Crystal, Space group, Case, Theory, Theoretical band gap [eV], experiment
TeO3, P6322, -, hybrid DFT (HSE06), 1.9, TeO3 (R-3c): band gap 3.1 eV (reanalysis of a published diffuse reflectance spectrum)
chalcopyrite CuBS2, -, "+1% uniaxial strain along [110], other dimensions held", hybrid DFT (HSE06), 2.8, "unstrained CuBS2 (I-42d): band gap 3.61 eV (powder, UV-Vis diffuse reflectance)"